DFT results

At the phonons at Γ and the response to a field (r²SCAN) level, Mg3SeS2 [P-3m1, trigonal] (temperature: 600, bands: hse06, carriers: holes, doping: 19) shows a static dielectric constant used in AMSET of 15.5 and an effective PO phonon energy ħω_PO of 46 meV. At the optB86b-vdW level, 3R-Ta2CS2 [R-3m] shows a net spin moment of 0.00 μ_B/atom. According to DFT-HSE06, GaAlO3 [R-3, rhombohedral] has a computed smallest valence-to-conduction band separation at the same k-point of 6.17 eV and a computed band gap with SOC of 6.04 eV. Measurements on GaAlO3 (alloy, R-3c) find a band gap of 6.45 eV (film, XPS energy-loss onset). At the DFT-r2SCAN level, LuZrN2 [R-3m] shows a density of 9.74 g/cm^3, an E_hull (compound itself excluded from the hull) of -1 meV/atom, an atomization energy per atom of 6.92 eV/atom and a N(EF) of 0.24 per eV per atom. At the DFT-r2SCAN level, a (001) slab of UNiAs2 [P4/nmm, tetragonal] shows a work function φ of 4.95 eV. According to r²SCAN+rVV10, BaSrMgWO6 [F-43m, cubic] has a shear elastic modulus of 91 GPa and a Young modulus of 226 GPa. At the AMSET without the carriers' screening of phonons (r²SCAN's bands fitted to HSE06's, with spin-orbit coupling) level, Ag2ZnSnTe4 [I-4] shows a Seebeck coefficient calculated with AMSET at 900 K and a hole concentration of 10¹⁹ cm⁻³ of 402 μV/K and a polar optical phonon scattering rate of holes in the pure crystal at 900 K of 62.5 per ps. At the DFT-r2SCAN level, TiTa4W3 [R3m] shows a formation energy of -0.03 eV/atom.